Simulation summary

[PET-OMat-S (machine-learned potential)] Mn4CoNi5 [P4/mmm, tetragonal] (remark: doubtful: it relaxed to a cell whose proportions differ from the given one's by over 8%): elastic constant C44 = 101.8 GPa
[PET-OMAD-S (machine-learned potential)] wurtzite aluminum antimonide: elastic constant C44 = 23.04 GPa
[SevenNet-0 (machine-learned potential)] Ba2CuTeO6 [I4/m, tetragonal], keeping the Sr2CuTeO6 lattice: elastic constant C44 = 56.51 GPa, Poisson's ratio (Hill average) = 0.340, longitudinal speed of sound in a polycrystal = 5.384 km/s, transverse speed of sound in a polycrystal = 2.649 km/s, elastic Debye temperature = 376.1 K
[GGA-PBEsol] rock-salt tantalum carbide [Fm-3m, cubic]: elastic constant C44 = 180.6 GPa, Drude plasma energy (mean over directions) = 8.277 eV, resistivity times mean free path, ρλ (mean over directions) = 6.972 10⁻¹⁶ Ω m², Poisson's ratio (Hill average) = 0.232, longitudinal speed of sound in a polycrystal = 6.663 km/s, transverse speed of sound in a polycrystal = 3.937 km/s; vs observed: C44 190 GPa (B1, single crystal, neutron data), plasma energy 7.9 eV (fit to optical phase data), Poisson's ratio 0.24 (face centered cubic)
[r²SCAN] fluorite-type PtGa2 [Fm-3m, cubic], keeping the PtAl2 lattice: elastic constant C44 = 29.28 GPa
[GGA-PBE] NaCl-type zirconium monoarsenide: elastic constant C44 = 34.46 GPa, Poisson's ratio (Hill average) = 0.280, longitudinal speed of sound in a polycrystal = 5.454 km/s, transverse speed of sound in a polycrystal = 3.014 km/s, elastic Debye temperature = 365.6 K
[CHGNet 0.3.0 (machine-learned potential)] InAlN2 [P3m1]: elastic constant C44 = 40.17 GPa, Poisson's ratio (Hill average) = 0.345, Vickers hardness (empirical estimate) = 8.527 GPa, longitudinal speed of sound in a polycrystal = 6.699 km/s, transverse speed of sound in a polycrystal = 3.261 km/s, elastic Debye temperature = 460.7 K
[MACE-MPA-0 (machine-learned potential)] collapsed tetragonal LaFe2As2 [I4/mmm, tetragonal]: elastic constant C44 = 45.40 GPa, Poisson's ratio (Hill average) = 0.342, longitudinal speed of sound in a polycrystal = 4.857 km/s, transverse speed of sound in a polycrystal = 2.380 km/s, elastic Debye temperature = 306.8 K
[LDA] Li2PdAu [Fm-3m, cubic]: elastic constant C44 = 57.50 GPa, Poisson's ratio (Hill average) = 0.372
[PET-OMat-S (machine-learned potential)] In4Ga3Sb7 [R3m]: elastic constant C44 = 17.56 GPa, Poisson's ratio (Hill average) = 0.277, Vickers hardness (empirical estimate) = 2.985 GPa, longitudinal speed of sound in a polycrystal = 3.462 km/s, transverse speed of sound in a polycrystal = 1.924 km/s, elastic Debye temperature = 197.3 K
[SevenNet-l3i5+D3(BJ) (machine-learned potential)] 1T-tin diselenide: elastic constant C44 = 10.18 GPa, Poisson's ratio (Hill average) = 0.283
[SevenNet-0 (machine-learned potential)] NbTiN2 [P4/mmm, tetragonal], keeping the HfTiN2 lattice: elastic constant C44 = 55.38 GPa, Poisson's ratio (Hill average) = 0.342, longitudinal speed of sound in a polycrystal = 7.693 km/s, transverse speed of sound in a polycrystal = 3.771 km/s, elastic Debye temperature = 570.9 K
[MACE-MPA-0 (machine-learned potential)] ScSi2TaO8 [I-4, tetragonal]: elastic constant C44 = 65.92 GPa, Poisson's ratio (Hill average) = 0.308, longitudinal speed of sound in a polycrystal = 7.607 km/s, transverse speed of sound in a polycrystal = 4.005 km/s, elastic Debye temperature = 624.4 K
[PET-OMat-S (machine-learned potential)] WMoN2 [P63/mmc]: elastic constant C44 = 209.8 GPa
[SevenNet-l3i5 (machine-learned potential)] NaLaRu2O6 [P4/mmm, tetragonal]: elastic constant C44 = 30.68 GPa, Poisson's ratio (Hill average) = 0.377, longitudinal speed of sound in a polycrystal = 6.106 km/s, transverse speed of sound in a polycrystal = 2.717 km/s, elastic Debye temperature = 394.0 K
[r2SCAN+D3(BJ)] yttrium monobromide (YBr) [P-3m1, trigonal], keeping the YI lattice: elastic constant C44 = 1.74 GPa
[PET-OMat-S (machine-learned potential)] SmRh2InBi [I4mm, tetragonal]: elastic constant C44 = 14.74 GPa, Poisson's ratio (Hill average) = 0.388, longitudinal speed of sound in a polycrystal = 2.980 km/s, transverse speed of sound in a polycrystal = 1.276 km/s, elastic Debye temperature = 151.0 K
[MACE-MPA-0 (machine-learned potential)] Cs2LiInI6 [P4/mmm, tetragonal] (remark: doubtful: it relaxed to a cell whose proportions differ from the given one's by over 8%): elastic constant C44 = 3.44 GPa
[GGA-PBE] ordered AgInI0.5Cl0.5Br [P4mm, tetragonal]: elastic constant C44 = -0.18 GPa
[PET-OMat-S (machine-learned potential)] Al5P4As [I-4]: elastic constant C44 = 58.20 GPa
[SevenNet-0 (machine-learned potential)] ordered Sr0.5Ca0.5CrBi2 [P4mm, tetragonal] (remark: not the ground state): elastic constant C44 = 9.55 GPa
[LDA] osbornite (titanium nitride): elastic constant C44 = 176.3 GPa, Poisson's ratio (Hill average) = 0.225, longitudinal speed of sound in a polycrystal = 10.33 km/s, transverse speed of sound in a polycrystal = 6.152 km/s, elastic Debye temperature = 969.2 K; vs observed: C44 163 GPa (cubic), Poisson's ratio 0.22 (ceramic), longitudinal speed of sound 9.4 km/s (Brillouin scattering), transverse speed of sound 5.72 km/s (Brillouin scattering), Debye temperature 636 K (B1, calorimetric, computed per mole of metal atoms only, low-temperature specific heat)
[PET-MAD-S 1.6 (machine-learned potential)] BaPbW2O8 [I-4, tetragonal]: elastic constant C44 = 21.29 GPa, Poisson's ratio (Hill average) = 0.391, longitudinal speed of sound in a polycrystal = 3.487 km/s, transverse speed of sound in a polycrystal = 1.476 km/s, elastic Debye temperature = 197.7 K
[MACE-MPA-0 (machine-learned potential)] La2GaAlO6 [R-3]: elastic constant C44 = 86.85 GPa